DFT-LDA gives a neutral S vacancy in Cs2Cu2SSe (space group Amm2) (36-atom cell) a theoretical maximum bandgap in the neighbourhood of the Fermi energy of 1.388 eV and a theoretical energy gap between occupied and unoccupied states of 1.388 eV.
hybrid DFT (HSE06) gives CsBaIrH₆ (space group F4̄3m) a theoretical maximum bandgap in the neighbourhood of the Fermi energy of 4.160 eV and a theoretical energy gap between occupied and unoccupied states of 4.160 eV.
Experiment gives MgTi2O5 (Cmcm) a band gap of 3.6 eV (298 K). optB88-vdW predicts that pseudobrookite-type MgTi₂O₅ has a theoretical maximum bandgap in the neighbourhood of the Fermi energy of 2.920 eV and a theoretical energy gap between occupied and unoccupied states of 2.920 eV.
hybrid DFT (HSE06) predicts that a calcium-on-potassium substitution in Rb₂KNbO₄ (space group I4̄2m) (sublattice concentration 1/4) has a theoretical maximum bandgap in the neighbourhood of the Fermi energy of 4.123 eV and a theoretical energy gap between occupied and unoccupied states of 0.000 eV.
DFT (r2SCAN) predicts that Ra₂ZrSnO₆ (space group Fm3̄m) has a theoretical maximum bandgap in the neighbourhood of the Fermi energy of 4.432 eV and a theoretical energy gap between occupied and unoccupied states of 4.432 eV.
Experiment gives Mg2SiO4 (forsterite, Pnma) a band gap of 8.8 eV. hybrid DFT (HSE06) gives modified spinel Mg₂SiO₄ a theoretical maximum bandgap in the neighbourhood of the Fermi energy of 6.646 eV and a theoretical energy gap between occupied and unoccupied states of 6.646 eV.
When BAs (F-43m) is measured, the band gap is 1.82 eV (zincblende). GW (G₀W₀@HSE06) predicts that cubic BAs (space group F4̄3m) has a theoretical maximum bandgap in the neighbourhood of the Fermi energy of 1.932 eV and a theoretical energy gap between occupied and unoccupied states of 1.932 eV.
r²SCAN+D3(BJ)-ATM predicts that a mercury-on-cadmium substitution (site 3 of 3) in ordered CdS₀.₂₅Te₀.₇₅ (space group Pmn2₁) (sublattice concentration 1/16) has a theoretical maximum bandgap in the neighbourhood of the Fermi energy of 1.118 eV and a theoretical energy gap between occupied and unoccupied states of 1.118 eV.
DD-RSH-CAM gives FeGa₃ (space group P4₂/mnm) a theoretical maximum bandgap in the neighbourhood of the Fermi energy of 0.735 eV and a theoretical energy gap between occupied and unoccupied states of 0.735 eV.
Experiment gives undoped Sb2SeTe2 (R-3m) a band gap of 0.34 eV (296 K, optical transmission). hybrid DFT (HSE06) predicts that an aluminum-on-antimony substitution in tetradymite-type Sb₂SeTe₂ (doped with 12.5% aluminum) has a theoretical maximum bandgap in the neighbourhood of the Fermi energy of 0.703 eV and a theoretical energy gap between occupied and unoccupied states of 0.703 eV.
DD-r²SCANH gives a cadmium-on-indium substitution (site 3 of 3) in InAlPSb (space group Pmm2) (sublattice concentration 1/6) a theoretical maximum bandgap in the neighbourhood of the Fermi energy of 0.549 eV and a theoretical energy gap between occupied and unoccupied states of 0.000 eV.
DFT (r2SCAN) gives a selenium-on-tellurium substitution (site 1 of 5) in Mg₂Cd₂ZnTe₅ (space group Cm) (sublattice concentration 1/15) a theoretical maximum bandgap in the neighbourhood of the Fermi energy of 1.570 eV and a theoretical energy gap between occupied and unoccupied states of 1.570 eV.